## NbMoO5 [Amm2]
DFT-PBEsol results
cell parameter a: 3.796 Å
b-axis lattice constant: 3.833 Å
lattice parameter c: 12.86 Å
crystal density: 4.771 g cm⁻³
mean nearest-neighbour distance: 1.896 Å
distance from oxygen to the closest atom in its first coordination shell: 1.820 Å

## CaMnO3 [Pnma, no. 62], collinear AFM, moments changing sign from one (001) plane to the next
DFT-PBE results
average volume per atom: 10.6 Å^3/atom

## In2ScAlO6 [P4/mmm, no. 123]
DFT-PBE results
near-Fermi-level density of states (DOS, window half-width ≈ 0.2 eV): 0.326 states/eV per atom

## high quartz (SiO2)
r2SCAN+D3(BJ) results
remark: doubtful
reciprocal of the direction-averaged inverse hole effective mass: 2.740 m0

## cubic perovskite SrWO3, fixed BaWO3 cell
PET-OMAD-S (machine-learned potential) results
bulk modulus B: 169 GPa

## HfO2 [P4_2/nmc, no. 137], +1% strain applied along the [001] axis
DFT-PBE results
remark: without LO-TO splitting
highest Γ-point phonon frequency: 660 cm⁻¹
measured: unstrained HfO2 (P21/c): highest zone-centre phonon = 773 cm⁻¹ (Raman scattering)

## ScAlO3 [R3c, no. 161]
GW (G0W0 from PBE) results
calculated band gap: 7.32 eV

## YLuSi2O7 [C2, no. 5]
MACE-MPA-0 (machine-learned potential) results
average volume per atom: 13.1 Å^3/atom

## Tm9Ni7Zn12In2 [Fm-3m, no. 225]
DFT-PBE results
remark: 4f levels left out
calculated lowest unoccupied minus highest occupied band energy on the Brillouin-zone sampling grid (can exceed the band gap, 0 if smaller than 0.1 eV): 0.00 eV

## HfNiSi [F-43m], +3% biaxial strain in the (001) plane
DFT-PBEsol results
reciprocal of the direction-averaged inverse hole effective mass: 0.564 m0
E(ε) − E(0): 26.44 meV atom⁻¹
mean in-plane stress σ∥ (positive = tensile): 8.743 GPa

## CoN [F-43m], -2.4% uniaxial strain along [111]
PET-OMAD-S (machine-learned potential) results
E(ε) − E(0): 1.927 meV atom⁻¹
uniaxial stress (tension positive): -2.901 GPa

## MnPt5Ni6 [P4/mmm, no. 123]
PET-OMat-S (machine-learned potential) results
minimum optical phonon frequency ω_min at the Γ point (imaginary modes negative): 38.59 cm⁻¹